{"formula": "Cs2NaAlAs2", "sg": "Ibam", "xc": "DFT-HSE06", "calculated energy band gap [eV]": 2.08}
{"formula": "Na2Mg2Si2O7", "sg": "C2", "xc": "DFT-r2SCAN", "calculated energy band gap [eV]": 4.76}
{"formula": "NaVWO6", "sg": "P-1", "xc": "DFT-HSE06", "calculated energy band gap [eV]": 4.45}
{"formula": "double perovskite barium manganese tungstate", "xc": "DFT-HSE06", "calculated energy band gap [eV]": 3.19}
{"formula": "ScV2B6", "sg": "P6/mmm", "xc": "DFT-PBE", "calculated energy band gap [eV]": 0.00}
{"formula": "Ti3Ru2Rh2Sn4", "sg": "R-3m", "xc": "DFT-r2SCAN", "calculated energy band gap [eV]": 0.00}
{"formula": "Hg3GeO2F6", "sg": "P-3m1", "xc": "DFT-HSE06", "calculated energy band gap [eV]": 3.57}
{"formula": "AcOI", "sg": "P4/nmm", "xc": "DFT-HSE06", "calculated energy band gap [eV]": 4.81}
{"formula": "Na2CuCdF7", "sg": "Imma", "xc": "DFT-HSE06", "calculated energy band gap [eV]": 2.98}
{"formula": "PbThF6", "sg": "P-6m2", "xc": "DFT-PBE", "calculated energy band gap [eV]": 4.15}
{"formula": "La3N2Br3", "sg": "C2/m", "xc": "DFT-HSE06", "calculated energy band gap [eV]": 2.72}
{"formula": "Cs2PtH4", "sg": "I4/mmm", "xc": "DFT-HSE06", "calculated energy band gap [eV]": 3.51}
{"formula": "rubidium hexafluorotantalate", "sg": "P42/mcm", "xc": "DD-r²SCANH with spin-orbit coupling", "calculated energy band gap [eV]": 12.71}
{"formula": "chromium niobate", "sg": "I41md", "xc": "DFT-HSE06", "calculated energy band gap [eV]": 3.53, "expt.": "CrNbO4 (alloy, P42/mnm): band gap 2.39 eV (UV-vis diffuse reflectance)"}
{"formula": "LiAlSiS4", "sg": "I-4", "xc": "DFT-HSE06", "calculated energy band gap [eV]": 4.31}
{"formula": "calcium peroxide", "sg": "P6/mmm", "xc": "DFT-PBE", "calculated energy band gap [eV]": 0.00}
{"formula": "Cs3CrO4F", "sg": "I4/mcm", "xc": "DFT-PBE", "calculated energy band gap [eV]": 3.01}
{"formula": "Cs2SrI4", "sg": "I4/mmm", "xc": "DFT-HSE06", "calculated energy band gap [eV]": 4.73}
{"formula": "InAlS2", "sg": "I4/mcm", "xc": "DFT-r2SCAN", "calculated energy band gap [eV]": 0.12}
{"formula": "potassium calcium fluoride", "sg": "Pnma", "xc": "DFT-PBE", "calculated energy band gap [eV]": 6.67, "expt.": "band gap 10.86 eV"}
{"formula": "Sr2CaSnS4", "sg": "P2/m", "xc": "DFT-HSE06", "calculated energy band gap [eV]": 2.53}
{"formula": "Fe2(SO4)2(OH)·H2O", "sg": "P1", "xc": "r²SCAN+U", "calculated energy band gap [eV]": 0.90}
{"formula": "rubidium ferrite", "sg": "R-3c", "xc": "r²SCAN+U", "calculated energy band gap [eV]": 3.75}
{"formula": "NaCaP", "sg": "F-43m", "xc": "DFT-r2SCAN", "calculated energy band gap [eV]": 2.20}
{"formula": "SrCaSnS4", "sg": "Ama2", "xc": "r²SCAN+rVV10", "calculated energy band gap [eV]": 3.03}
{"formula": "Na3VSe4", "sg": "I-43m", "xc": "DFT-HSE06", "calculated energy band gap [eV]": 1.44}
{"formula": "germanium oxide", "sg": "P63mc", "xc": "DFT-HSE06", "calculated energy band gap [eV]": 5.82, "expt.": "GeO2 (rutile, P42/mnm): band gap 4.68 eV (10 K, optical absorption)"}
{"formula": "In2PaF7", "sg": "C2/c", "xc": "DFT-HSE06", "calculated energy band gap [eV]": 2.72}
{"formula": "SrCa2MoO6", "sg": "P-1", "xc": "r²SCANh", "calculated energy band gap [eV]": 3.75}
{"formula": "Na2SiO3", "sg": "C2/m", "xc": "DFT-r2SCAN", "calculated energy band gap [eV]": 5.52}
{"formula": "RbNb2O4", "sg": "Cmc21", "xc": "DFT-PBEsol", "calculated energy band gap [eV]": 0.00}
{"formula": "Pr2S3F", "sg": "P2/m", "xc": "DFT-r2SCAN", "remark": "4f levels left out", "calculated energy band gap [eV]": 0.73}